Computed values

DFT-PBE gives ordered Hf0.5Zr0.5O2 (space group No. 4) an a-axis lattice constant of 5.171 Å, a lattice constant b of 5.224 Å, a cell parameter along the c axis of 5.352 Å, a density of 7.777 g/cm3, an avg. NN distance rNN of 2.092 Å and a β (conventional cell) of 99.71 °.
DFT-r2SCAN predicts that ordered In0.5Ga0.5As (space group No. 8) has an a-axis lattice constant of 21.58 Å, a lattice constant b of 4.155 Å, a cell parameter along the c axis of 7.235 Å and a β (conventional cell) of 109.3 °.
DFT-PBE gives Sc2Ni2Sn (space group No. 127) an a-axis lattice constant of 7.114 Å, a cell parameter along the c axis of 3.404 Å, a density of 6.285 g/cm3, an avg. NN distance rNN of 2.631 Å and a closest atom–atom distance of 2.482 Å. In the lab, Sc2Ni2Sn (P4/mbm) shows a = 7.093, c = 3.38 Å (diffraction).
DFT-PBE predicts that Cd4SSeTe2 (space group Pmm2) has an a-axis lattice constant of 4.491 Å, a lattice constant b of 8.990 Å, a cell parameter along the c axis of 6.320 Å, a density of 5.309 g/cm3, an avg. NN distance rNN of 2.689 Å and a mean interatomic distance between cadmium and its 4 nearest neighbouring atoms of 2.750 Å.
DFT-PBE predicts that zinc-blende Si0.5Ge0.5 has an a-axis lattice constant of 5.613 Å, a density of 3.783 g/cm3, an avg. NN distance rNN of 2.430 Å and a mean interatomic distance between germanium and its 4 nearest neighbouring atoms of 2.430 Å.
DFT-PBE gives WReO6 (space group P4/mmm) an a-axis lattice constant of 3.812 Å and a cell parameter along the c axis of 7.631 Å.
PBE+D3(BJ) predicts that Ag substituting for Cd in CdHgBr4 (space group P-4m2) (under +2% of biaxial strain in the (001) plane, 1 in 4) has an a-axis lattice constant of 4.257 Å, a cell parameter along the c axis of 10.91 Å, an average distance from the dopant site to its 4 nearest neighbors of 2.632 Å and a per-atom volume change ΔV/V0 of -1.216 %.
DFT-PBEsol predicts that Au2PdIn (space group No. 123) has an a-axis lattice constant of 4.060 Å, a cell parameter along the c axis of 4.132 Å, a density of 15.00 g/cm3, an avg. NN distance rNN of 2.871 Å and a mean interatomic distance between indium and its 12 nearest neighbouring atoms of 2.888 Å.
DFT-PBEsol predicts that α-PbO2-type GeO2 has an a-axis lattice constant of 4.328 Å, a lattice constant b of 5.349 Å and a cell parameter along the c axis of 4.793 Å.
DFT-PBEsol predicts that NbWSi4 (space group C2/m) has an a-axis lattice constant of 8.621 Å, a lattice constant b of 3.230 Å, a cell parameter along the c axis of 6.469 Å, a density of 7.734 g/cm3, an avg. NN distance rNN of 2.634 Å and a β (conventional cell) of 111.9 °.
DFT-PBEsol gives Cu2In2S3Se (space group No. 5) an a-axis lattice constant of 12.47 Å, a lattice constant b of 5.552 Å and a cell parameter along the c axis of 5.547 Å.
DFT-PBEsol predicts that Ag2S (space group No. 63) (-2.4% biaxial strain in the (001) plane) has an a-axis lattice constant of 4.540 Å, a lattice constant b of 6.779 Å and a cell parameter along the c axis of 7.502 Å.
PBE+D3(BJ) gives bismuth on the selenium site (Bi_Se) (site 3 of 4) in ordered In0.25Ga0.75Se (space group No. 156) (1 of 16 replaced) an a-axis lattice constant of 3.877 Å, a cell parameter along the c axis of 15.95 Å, an average distance from the dopant site to its 3 nearest neighbors of 2.683 Å and a per-atom volume change ΔV/V0 of 1.186 %.
DFT-PBE gives ordered HgS0.5Se0.5 (space group No. 156) an a-axis lattice constant of 4.336 Å, a cell parameter along the c axis of 7.100 Å, a density of 7.357 g/cm3, an avg. NN distance rNN of 2.630 Å and a closest atom–atom distance of 2.603 Å.
DFT-r2SCAN predicts that bromine on the selenium site (Br_Se) in pyrite-type PdSe2 (1 of 16 replaced) has an a-axis lattice constant of 6.247 Å, an average distance from the dopant site to its 4 nearest neighbors of 2.776 Å and a per-atom volume change ΔV/V0 of 0.428 %.
DFT-PBEsol predicts that Li12WMoN8 (space group No. 115) has an a-axis lattice constant of 6.626 Å and a cell parameter along the c axis of 4.880 Å.